DFT results

PBE0 gives monoclinic LuCd4O(BO3)3 [No. 8] a volume of 12 Å³/atom. Measurements on LuCd4O(BO3)3 (Cm) find a volume of 11.77 Å³/atom (293 K, diffraction).

r2SCANh predicts that Cs3Bi2Br9 [P-3m1] has a calculated band gap of 3.4 eV. Measurements on it find a band gap of 2.54 eV (undoped).